DFT results

Crystal	Symmetry	System	experiment	Functional	Remark	Result
thortveitite-type yttrium disilicate(110) surface	-	10.7 Å film	-	DFT (PBE)	-	ionization potential 6.34 eV
hexagonal diamond silicon	P63/mmc	-	a = 3.8, c = 6.28 Å (δ, hP4, metastable, decompressed from β-Si)	r2SCAN meta-GGA	-	unit cell dimension a 3.829 Å; c-axis lattice parameter 6.336 Å
L21-TiNi2Al(110) surface	-	8.3 Å film	-	DFT-LDA	doubtful: it includes the strain energy of another functional's geometry	surface energy σ 2.15 J m⁻²
wurtzite gallium phosphide	-	-	GaP (F-43m): density 4.14 g/cm³; GaP (P63mc): a = 3.839, c = 6.34 Å (nanostructure, powder X-ray diffraction)	DFT (PBE)	-	unit cell dimension a 3.882 Å; c-axis lattice parameter 6.395 Å; density 4.008 g/cc; average nearest-neighbor distance 2.381 Å; mean interatomic distance between gallium and its 4 nearest neighbouring atoms 2.384 Å
Ga3P2As	I-4m2	-	-	DFT (PBEsol)	-	V/N 20.9 Å3/atom
CoCrSi2	P21	-	-	DFT (PBEsol)	-	magnetization M 0.12 μB/atom
MnCo3	Pm-3m	-	-	PET-OMat-S (machine-learned potential)	-	VRH shear modulus G 144.3 GPa; modulus of elasticity (Hill average) 302.9 GPa; enthalpy of mixing ΔH_mix with respect to pure Fm-3m manganese and Fm-3m cobalt 29.99 meV per atom; Hill-averaged Poisson ratio 0.050; polycrystalline P-wave velocity 5.719 km/s; vt (polycrystal) 3.937 km/s
HZO	Cmmm	hafnium-site scandium, 1 in 4	-	SevenNet-0 (machine-learned potential)	-	ΔE_sub 2.37 eV
alpha-cristobalite silica(001) surface	-	7.1 Å film	SiO2 (amorphous): ionisation energy 9.4 eV	DFT (PBE)	-	ionization potential 8.14 eV
In6P3Sb2As	P31m	-	-	optB86b-vdW	doubtful: it includes the strain energy of another functional's geometry	ΔHf -0.10 eV/atom
TaGe2	P6222	(0001) surface, 6.7 Å film	-	DFT (PBE)	doubtful: it includes the strain energy of another functional's geometry	surface energy σ 1.73 J m⁻²
FePt2Ni	P4/mmm	-	-	DFT (PBE)	-	V/N 13.7 Å3/atom
zinc metatitanate	Pna21	-	-	DFT (PBE)	-	V/N 10.4 Å3/atom
MnGe	P213	(001) surface, 9.4 Å film	bulk MnGe (P213): band gap 0 eV (a metal, no gap)	DFT (PBEsol)	-	theoretical band gap Eg 0.00 eV
GaAl5N6	P3m1	neutral O interstitial, 48-atom cell, from the pure elements	-	r²SCAN+D4	doubtful: it includes the strain energy of another functional's geometry	defect formation enthalpy ΔHf 1.28 eV
Zr2Sn2S7Se	Cm	-	-	DFT (PBE)	-	unit cell dimension a 12.98 Å; cell length b 7.524 Å; c-axis lattice parameter 7.388 Å
fluorite-type Al2Cu	Fm-3m	neutral copper monovacancy, 24-atom cell	-	DFT (PBEsol)	-	mean density of states in a window of roughly ±0.4 eV centred on EF 0.304 states/eV per atom
In2SbAs	P-4m2	neutral antimony monovacancy, under +2% of biaxial strain in the (001) plane, 32-atom cell	-	HSEsol	-	net spin magnetisation per cell 1 Bohr magnetons; largest single-site spin moment (m_max) 0.035 Bohr magnetons
niobium phosphide(11-20) surface	P-6m2	11.6 Å film	-	DFT-LDA	-	workfunction 4.33 eV
rhombohedral bismuth ferrite	-	neutral iron monovacancy, 30-atom cell, from the pure elements	-	RPBE	doubtful: it includes the strain energy of another functional's geometry	defect formation enthalpy ΔHf 3.39 eV
PtIn2	Fm-3m	-	-	DFT (PBEsol)	-	mean density of states in a window of roughly ±0.4 eV centred on EF 0.376 states/eV per atom
Sn3S4Se2	P-3m1	-	-	PBE+D3(BJ)	-	unit cell dimension a 3.725 Å; c-axis lattice parameter 17.61 Å
lanthanum copper oxysulfide(11-20) surface	P-6m2	4.0 Å film	-	PET-MAD-S 1.6 (machine-learned potential)	-	surface energy σ 0.42 J m⁻²
MgZn3Si4N8	P1	-	-	PBE+D3(BJ)	-	effective mass of electrons 0.35 m_0
HgZnSeTe	R3m	P substituting for Te, 1 in 7	-	DFT (PBEsol)	-	unit cell dimension a 4.242 Å; c-axis lattice parameter 21.16 Å; average distance from the impurity site to the 4 nearest atoms 2.407 Å; relative variation of the volume per atom -3.066 %
CdHgTe2(11-20) surface	R3m	9.4 Å film	-	DFT (PBEsol)	doubtful: it includes the strain energy of another functional's geometry	surface energy σ 0.23 J m⁻²
W2HfTiO8	Pmmm	-	-	r2SCAN meta-GGA	doubtful: the cell and its end members may not have kept one structure	mixing enthalpy with respect to Pmmm WTiO4 and Pmmm WHfO4 3.630 meV per atom
ferroelectric sodium nitrite	-	nitrogen-site carbon, 1 in 8	-	DFT (PBE)	doubtful: it includes the strain energy of another functional's geometry	ΔE_sub -0.75 eV
AlGa5As6	P31m	-	-	GFN1-xTB (tight binding)	-	V/N 23.6 Å3/atom
SnGe2Te2Se	P1	-	-	DFT-LDA	doubtful: the gap is so narrow that the bands may be inverted	effective mass of electrons 0.20 m_0
AuCuCd2Pb2(110) surface	F222	9.5 Å film	-	DFT (PBE)	-	average nearest-neighbor distance 2.733 Å; height difference between the highest and lowest nuclei in the film 8.939 Å; minimum atomic pair distance r_min 2.600 Å
GaSe	P-6m2	sheet, 4 layers	GaSe (phase not stated): electron affinity 3.35 eV	HSE06@PBE	-	E_vac − E_CBM 3.72 eV